First-principles data

Crystal & Space group & System & Method & Remark & Result & experimental value \\
\hline
Sr$_{2}$YbIn$_{2}$H$_{2}$ & I4/mmm & - & DFT-r2SCAN & - & volume 24.4 Å³ per atom & - \\
BaNb$_{2}$O$_{5}$ & Cmmm & - & DFT-r2SCAN & - & width of the clear window above the lowest plasmon 1.56 eV; width of the hyperbolic range of photon energy 1.29 eV; chroma C* 26; lightness L* 69; redness a* -9; yellowness b* 24 & - \\
ordered Cd$_{0.5}$Zn$_{0.5}$Se$_{0.5}$S$_{0.5}$ & Pmm2 & - & DFT-HSE06 & - & volume 24.2 Å³ per atom & - \\
KH4Cl5 & I-42m & - & r²SCAN, static, by perturbation theory & - & powder-averaged static d 0.93 pm/V; largest static d for like polarisations 1.27 pm/V & - \\
magnesium indium selenide & Imma & - & r²SCAN+rVV10 & - & static dielectric constant 14.7 & - \\
BiSbO$_{3}$ & P2$_{1}$/m & - & r²SCAN+rVV10 & - & formation energy -1.35 eV per atom & - \\
PdBi & P63/mmc & - & DFT-r2SCAN & - & phonon-limited resistivity at 300 K along the best direction in r2SCAN 10.39 μΩ cm; ratio of the highest to the lowest resistivity by direction in r2SCAN 1.29; phonon-limited resistivity at 77 K by Ziman's formula in r2SCAN 2.48 μΩ cm; rise of the phonon-limited resistivity with temperature at 300 K in r2SCAN 0.34 % per K; Drude lifetime of the electrons at 300 K 8.8 fs; plasma energy in r2SCAN 7.05 eV & - \\
antiperovskite Ni$_{3}$PdN & - & - & DFT-r2SCAN & - & formation energy -0.01 eV per atom & - \\
Pt2CdZn & P4/mmm & - & DFT-r2SCAN & - & phonon-limited resistivity at 300 K along the best direction in r2SCAN 2.74 μΩ cm; ratio of the highest to the lowest resistivity by direction in r2SCAN 1.43; phonon-limited resistivity at 77 K by Ziman's formula in r2SCAN 0.68 μΩ cm; rise of the phonon-limited resistivity with temperature at 300 K in r2SCAN 0.347 % per K; Drude lifetime of the electrons at 300 K 27.7 fs; plasma energy in r2SCAN 7.18 eV & - \\
Rb2CdF4 & I4/mmm & gap: HSE06, wavelength: 589, thickness: 500 & r²SCAN+rVV10 with independent particles and HSE06's gap, at 589 nm & - & refractive index at 589 nm, if that lies below the direct gap 1.48; birefringence at 589 nm, if that lies below the direct gap 0.004 & - \\
AgTaS$_{3}$ & Cmcm & - & DFT-r2SCAN & - & volume 18.6 Å³ per atom & volume = 18.39 Å³/atom (diffraction) \\
Sr$_{2}$Rh$_{5}$B$_{4}$ & Fmmm & - & r²SCAN, for the best-conducting or the mean polarisation & above a zero of ε1 at 0.84 eV that is too damped to count & energy of the lowest plasmon for the best-conducting or the mean polarisation 12.97 eV & - \\
Rh$_{3}$InPbS$_{2}$ & R$\bar{3}$m & - & linear response in PBEsol & - & electron-phonon coupling λ 0.25 & - \\
ordered K$_{0.5}$Na$_{0.5}$NbO$_{3}$ & R3 & - & DFT-HSE06 & - & calculated least direct gap 3.77 eV & - \\
In$_{4}$Sn & R$\bar{3}$m & - & r²SCAN+rVV10 & - & density 7.38 g/cm³; cohesive energy 2.76 eV/atom; states at Fermi level 0.45 per eV per atom & - \\
TlLu2GaS4 & R-3m & - & a calculation of effective masses (r²SCAN on HSE06's structure, without spin-orbit coupling) & - & mean hole mass in r2SCAN 0.35 mₑ; density-of-states mass of the electrons 2.36 mₑ; electron mass in the lightest direction 0.86 mₑ; electron mass in the heaviest direction 2.49 mₑ; electrons' distance to the next band at their edge 0.44 eV; density-of-states mass of the holes 0.39 mₑ & - \\
nitronium nitrate (N2O5) & P63/mmc & - & r²SCAN+D4 & - & density 2.21 g/cm³; energy above competing phases 37 meV/atom & density = 2.05 g/cm³ (hexagonal, 288 K) \\
TlSbSe$_{2}$ & P1 & - & r²SCAN+rVV10 & - & formation energy -0.35 eV per atom & - \\
Pt4B3 & P-3m1 & - & DFT-r2SCAN & - & density 16.13 g/cm³; cohesive energy 5.98 eV/atom; states at Fermi level 0.391 per eV per atom & - \\
lead zirconate & R3c & - & r²SCAN, of the electrons alone, at long wavelengths & - & refractive index 2.350; birefringence 0.053 & PbZrO3 (Pbam): refractive index = 2.18 (at 589 nm, middle principal value) \\
Hg$_{5}$P$_{2}$Cl$_{4}$ & I$\bar{4}$ & - & r²SCAN+rVV10 & - & volume 29.3 Å³ per atom & - \\
BeSn4O2(BO3)2 & P-4 & - & r²SCAN with independent particles and HSE06's gap, at long wavelengths & - & long-wave birefringence by independent particles 0.172; long-wave refractive index by independent particles 2.16 & - \\
2H-SiC & P63mc & - & r²SCAN, of the electrons alone, at long wavelengths & - & refractive index 2.566; birefringence 0.066 & refractive index = 2.6686 (2H, at 500 nm); SiC (phase not stated): size of the birefringence = 0.043 (single crystal, at 589 nm) \\
Sr$_{3}$InAs$_{3}$ & Cm & - & DFT-r2SCAN & - & volume 30.0 Å³ per atom & - \\